First-principles data

| compound | symmetry | system | lab value | theory | remark | result |
|---|---|---|---|---|---|---|
| ordered Mg0.5Zn2.5Sb2 | P-42m | at 3 GPa | - | DFT-PBE | doubtful | mean density of states in a window of roughly ±0.2 eV centred on E_F 0.182 states/eV per atom |
| CaMgNH | I-4m2 | - | - | WC | - | CBM effective mass 0.41 m_e |
| MgTiO3 (magnesium metatitanate) | C2/m | +2% biaxial strain in the (001) plane | unstrained MgTiO3 (R-3): volume = 10.26 Å³/atom (diffraction) | DFT-r2SCAN | - | V/N 10.7 Å3/atom |
| Al6PAs5 | Pm | -1.5% biaxial strain in the (001) plane | - | DFT (LDA) | - | calculated band gap 1.13 eV |
| MgScGaSnN4 | Pm | - | - | DFT-r2SCAN | - | harmonic mean of the directional hole effective masses 0.753 m_e; isotropic shear modulus μ (Hill approximation) 62.51 GPa; Young's modulus E in the Hill approximation 164.2 GPa |
| wurtzite zinc(II) selenide | P6_3mc | +1% biaxial strain in the (0001) plane | unstrained ZnSe (wurtzite, P63mc): a = 4.01, c = 6.54 Å, density = 5.266 g/cm³ | DFT-PBE | - | cell parameter a 4.091 Å; lattice constant c 6.615 Å; crystal density 5.001 g/cc; mean nearest-neighbor separation 2.492 Å; shortest Zn nearest-neighbour distance 2.492 Å; distance from Zn to its farthest first-shell neighbor 2.499 Å |
| HfZrGeO6 | P3m1 | - | - | DFT-PBEsol | - | V/N 10.2 Å3/atom |
| epsilon-tantalum mononitride | P-62m | +1.6% uniaxial strain along [0001] | - | DFT-PBE | - | mean density of states in a window of roughly ±0.2 eV centred on E_F 0.096 states/eV per atom |
| LiMnAs | P4/nmm | - | - | DFT-PBEsol | - | K_0 45 GPa |
| Ti4CrMoN6 | C2/m | +2.4% uniaxial strain along [100] | - | DFT-PBEsol | - | distance from Mo to its farthest first-shell neighbor 2.193 Å; avg. transverse strain ε_T -0.676 % |
| W2Rh2C | R-3m | -2.25% biaxial strain in the (0001) plane, other dimensions held | - | DFT-PBEsol | - | mean density of states in a window of roughly ±0.2 eV centred on E_F 0.696 states/eV per atom; ΔE vs. the undeformed cell 29.18 meV atom⁻¹; average in-plane stress (tensile positive) -17.20 GPa |
| Li3Au | Fm-3m | - | - | DFT-PBEsol | - | lowest Γ-point phonon frequency excluding acoustic modes (imaginary reported as negative) 175.2 cm⁻¹ |
| Sc3GaO6 | R3 | -1.5% biaxial strain in the (11-20) plane | - | DFT-PBEsol | doubtful | CBM effective mass 1.77 m_e |
| CoCr2O4 | F-43m | -0.75% biaxial strain in the (111) plane | unstrained CoCr2O4 (Fd-3m): volume = 10.34 Å³/atom (diffraction) | PET-OMat-S (machine-learned potential) | - | V/N 10.8 Å3/atom |
| Zn4ZrP2As2 | P4/mmm | - | - | DFT (LDA) | - | enthalpy of formation -0.25 eV/atom |
| VReSe2S2 | - | two-dimensional crystal | - | DFT-PBEsol | doubtful | electron affinity (EA) 4.36 eV |
| V2Se8I | I422 | - | - | DFT-PBE | - | enthalpy of formation -0.45 eV/atom |
| Rh2Co3Cu3Al8 | Pmm2 | - | - | DFT-PBEsol | - | enthalpy of formation -0.59 eV/atom |
| CuIn2GeO6 | P-6m2 | +3% biaxial strain in the (11-20) plane | - | DFT-r2SCAN | - | magnetic moment per atom 0.12 μB per atom |
| cubic CaNbO3 | - | - | - | DFT-PBE | - | ν (Hill average) 0.341; aggregate compressional wave velocity V_P 7.550 km/s; isotropic aggregate V_S 3.712 km/s; Θ_D (elastic) 527.6 K |
| filled skutterudite LaRu4P12 | - | -0.5% biaxial strain in the (001) plane | unstrained LaRu4P12 (Im-3): band gap = 0 eV (a metal, no gap) | optB88-vdW | - | calculated band gap 0.00 eV |
| WRuIr2 | Pmm2 | -1% uniaxial strain along [001] | - | CHGNet 0.3.0 (machine-learned potential) | - | ΔE vs. the undeformed cell 0.809 meV atom⁻¹; uniaxial stress σ (positive in tension) -1.562 GPa |
| TiGe | R-3m | - | - | DFT (LDA) | - | V/N 17.8 Å3/atom |
| ordered In0.5Ga0.5As | P1 | - | - | DFT-PBE | - | crystal density 5.222 g/cc; mean nearest-neighbor separation 2.537 Å; cell parameter a 5.972 Å; cell length b 7.309 Å; lattice constant c 8.438 Å |
| BiSbSe3 | - | two-dimensional crystal | - | HSE06@PBE | - | electron affinity (EA) 4.88 eV |
| fcc nickel | - | -1.5% uniaxial strain along [110] | unstrained Ni (Fm-3m): ordered moment = 0.62 μB (for Ni, neutron scattering) | DFT-r2SCAN | - | mean density of states in a window of roughly ±0.2 eV centred on E_F 1.270 states/eV per atom; ⟨v_F⟩ 3.462 10⁵ m/s; spin polarization ratio near the Fermi energy -77.35 %; largest single-site spin moment (m_max) 0.715 Bohr magnetons |
| CsGeClI2 | Pmm2 | - | - | optB88-vdW | - | harmonic mean of the directional hole effective masses 0.107 m_e |
| Cd6SeSTe4 | P3 | +2.4% uniaxial strain along [1-100] | - | GLLB-SC | - | calculated E_g (direct) 0.959 eV |
| LiTaO3 (lithium tantalate) | C2/c | -3% biaxial strain in the (100) plane, other dimensions held | unstrained LiTaO3 (R3c): band gap = 4.53 eV (powder, diffuse reflectance) | PBE0@PBE | - | calculated band gap 6.73 eV |
| corundum-type vanadium(III) oxide | - | - | volume = 9.86 Å³/atom (diffraction) | MACE-MPA-0 (machine-learned potential) | - | V/N 10.7 Å3/atom |
| BiP | - | sheet | - | HSE06@PBE | doubtful: the step to a band edge, which was taken from another method's bands, may not hold here | ionization energy 3.85 eV |
| Ge2Sb2S5 | P-3m1 | - | - | DFT (LDA) | - | enthalpy of formation -0.39 eV/atom |